Simulation summary

Formula & Symmetry & System & Functional & Remark & Result & experimental value \\
\hline
Pd$_{5}$Fe$_{2}$ & C2/c & (001)-oriented surface, 10.5 Å thick film & HISS & - & calculated band gap 0.00 eV & - \\
Ga$_{4}$InP$_{4}$As & R3m & (11$\bar{2}$0)-oriented surface, 5.9 Å thick film & HSE06 & - & average distance from each atom to its closest neighbor 2.371 Å; film thickness (nucleus to nucleus) 4.638 Å; shortest interatomic contact 2.324 Å & - \\
Ga$_{5}$ZnO$_{8}$ & I$\bar{4}$m2 & V$_\text{Ga}^{0}$ (4-fold site), 28-atom simulation cell, with respect to the elemental phases & r²SCAN & - & formation enthalpy 1.46 eV & - \\
SrCrMn2F8 & Cmmm & (100) surface, 3.5 Å film & HSEsol & not the ground state & electron affinity (EA) 3.55 eV & - \\
Bi$_{2}$GdO$_{4}$Cl & P4/mmm & - & PBEsol & - & lattice parameter a 3.868 Å; lattice parameter c 8.867 Å & a = 3.876, c = 8.922 Å (diffraction) \\
Ti$_{3}$Se & Cmcm & (010)-oriented surface, 14.1 Å thick film & r²SCAN & - & near-Fermi-level density of states (DOS, window half-width ≈ 0.2 eV) 0.990 states/eV per atom & - \\
VOF$_{2}$ & Cc & Al$_\text{V}$, 1/8 substitution & r²SCAN & - & total spin moment m$_{s}$ of the cell 6 Bohr magnetons; maximum local spin moment 0.814 Bohr magnetons & - \\
CdNa$_{2}$GeSe$_{4}$ & I$\bar{4}$ & Ga$_\text{Ge}$, 1/4 substitution & LDA & doubtful: it includes the strain energy of another functional's geometry & substitution energy 0.33 eV & - \\
MgAg2GeSe4 & I-4 & (100) surface, 8.9 Å film & HSE06 & - & calculated band gap 2.04 eV & - \\
KGeO6I & P312 & (11-20) surface, 10.1 Å film & TM & - & electron affinity (EA) 5.03 eV & - \\
SnRuSc$_{2}$ & P4/mmm & - & r²SCAN+SOC & - & Fermi velocity averaged over the Fermi surface 5.255 10⁵ m/s & - \\
NiPt$_{3}$W & C2/c & - & WC & - & near-Fermi-level density of states (DOS, window half-width ≈ 0.2 eV) 0.855 states/eV per atom & - \\
In$_{3}$PtMg$_{12}$ & P4/mmm & Cd$_\text{In}$ (site 2 of 2), 1/6 substitution & PBEsol & - & near-Fermi-level density of states (DOS, window half-width ≈ 0.4 eV) 0.415 states/eV per atom & - \\
Ga$_{5}$P$_{3}$As$_{2}$ & Imm2 & - & r²SCAN & - & calculated direct gap E$_{g}$,dir 1.681 eV & GaP0.6As0.4 (alloy, F-43m): smallest direct gap 2.16 eV (polycrystal, 1e+17 carriers per cm³, 300 K, electroreflectance) \\
Ni$_{6}$CoMn & C2/m & - & LDA & - & near-Fermi-level density of states (DOS, window half-width ≈ 0.4 eV) 1.467 states/eV per atom; spin polarisation in the vicinity of the Fermi level -30.34 %; maximum local spin moment 2.986 Bohr magnetons & - \\
Ga$_{2}$Li$_{2}$Se$_{3}$S & C2 & - & PBEsol & - & B$_{0}$ 41 GPa & - \\